Calculated properties

(1 1 0) B2FeNi surface (Amm2, #38), 5.2 Å slab by DFT-PBEsol → net magnetic moment μ 0.17 μB/atom
(10-10) FeGeHf surface (P-62m, #189), 5.6 Å slab by DFT (LDA) (remark: doubtful) → net magnetic moment μ 0.36 μB/atom
(1 0 0) rutile MoO2 surface (P42/mnm, #136), 9.3 Å slab by DFT-PBE → net magnetic moment μ 0.29 μB/atom
(1 0 0) CoRh surface (C2/m, #12), 16.6 Å slab by DFT-PBEsol → net magnetic moment μ 1.14 μB/atom
Fe6Ir2Ni3Ru (Cmmm, #65) by DFT-PBEsol → net magnetic moment μ 1.43 μB/atom
L12 MnNi3 (Pm-3m) by DFT-PBE → net magnetic moment μ 1.21 μB/atom [observed: saturation moment per atom 1.015 μB (ordered, annealed 3 weeks at 470 C, extrapolated to infinite field and 0 K, specific magnetization)]
La2MnRuSi2 (P-4m2, #115) by DFT-PBE → net magnetic moment μ 0.36 μB/atom
HfSe4V (P2/m, #10), 2D sheet, layer number N = 1 by PBE+D3(BJ) → net magnetic moment μ 0.19 μB/atom
marcasite CrSb2 by DFT-PBE → net magnetic moment μ 0.67 μB/atom [observed: CrSb2 (I4/mcm): saturation moment per atom 0.4 μB (saturation moment)]
GdCl3 (P63/m), (0001) surface, 8.1 Å film by DFT-PBEsol → net magnetic moment μ 1.75 μB/atom
(0001) Co3Ru surface (P63/mmc, #194), 8.0 Å slab by DFT-PBE → net magnetic moment μ 0.94 μB/atom
BiFeO6RuTi (R3, #146) by PW91 → net magnetic moment μ 0.50 μB/atom
Mn3Ge (Pm-3m), (111) surface, 8.3 Å film by DFT-PBEsol → net magnetic moment μ 1.39 μB/atom
L10 NiPt (P4/mmm, #123) by DFT-PBEsol → net magnetic moment μ 0.50 μB/atom [observed: Ni0.5Pt0.5 (alloy, Fm-3m): saturation moment per atom 0.22 μB (average moment per atom)]
Ce2Al2GeSi (Imm2) by PBE+D3(BJ) → net magnetic moment μ 0.28 μB/atom
NiFe (C2) by DFT-PBEsol → net magnetic moment μ 1.60 μB/atom [observed: Fe0.5Ni0.5 (alloy, Fm-3m): saturation moment per atom 1.56 μB (single crystal, 300 K, disordered, volume magnetization)]